Calculated properties

rhombohedral B5N3P2 (R3m), constrained to the B5N3As2 lattice by DFT-LDA => DOS near E_F (about ±0.2 eV) 0.036 states/eV per atom
R8 germanium (R-3) by DFT (PBE) => DOS near E_F (about ±0.2 eV) 0.126 states/eV per atom
trigonal Ga2Al2N3As (P3m1) by PBE+D4 => DOS near E_F (about ±0.2 eV) 0.175 states/eV per atom
orthorhombic TiTaAl6 (Cmmm) by DFT (PBE) => DOS near E_F (about ±0.2 eV) 0.283 states/eV per atom
NiBe (Pm-3m) by revTPSS => DOS near E_F (about ±0.2 eV) 0.474 states/eV per atom, mean magnitude of the group velocity on the Fermi surface 4.495 10⁵ m/s, VRH shear modulus G 105.3 GPa, Young's modulus (Voigt–Reuss–Hill average) 268.2 GPa, single-crystal elastic constant C11 275.4 GPa, single-crystal elastic constant C12 158.4 GPa [measured: Young's modulus 186 GPa]
trigonal TiCoNi2Al2 (P3m1), biaxial ε_∥ = +3%, (0001) plane by WC => DOS near E_F (about ±0.2 eV) 0.829 states/eV per atom, strain-induced change in total energy 24.29 meV atom⁻¹, mean biaxial stress (tension positive) 10.43 GPa
B1 columbium carbide by DFT (PBEsol) => DOS near E_F (about ±0.2 eV) 0.360 states/eV per atom, mean magnitude of the group velocity on the Fermi surface 8.206 10⁵ m/s
monoclinic Nb5VN3 (Cm), biaxial ε_∥ = -0.75%, (001) plane by r2SCAN+rVV10 => DOS near E_F (about ±0.2 eV) 0.414 states/eV per atom
CrSe (P63/mmc) by DFT (PBEsol) => DOS near E_F (about ±0.2 eV) 0.878 states/eV per atom, mean magnitude of the group velocity on the Fermi surface 2.881 10⁵ m/s, largest local magnetic moment (spin contribution) 2.619 μB [measured: ordered moment 2.9 μB (powder, for Cr, in the basal plane, neutron diffraction)]
tetragonal Ag2PbTiO4 (I-4m2) by DFT (PBE) => DOS near E_F (about ±0.2 eV) 0.242 states/eV per atom, degree of spin polarisation around E_F 62.55 %, largest local magnetic moment (spin contribution) 0.158 μB
orthorhombic NbWCN (Pmn2_1) by r2SCAN meta-GGA => DOS near E_F (about ±0.2 eV) 0.111 states/eV per atom
NbMoS4 (P-6m2), -0.75% uniaxial strain along [11-20] by GFN1-xTB (tight binding) => DOS near E_F (about ±0.2 eV) 0.737 states/eV per atom, strain-induced change in total energy 0.300 meV atom⁻¹, uniaxial tensile stress (negative in compression) -0.887 GPa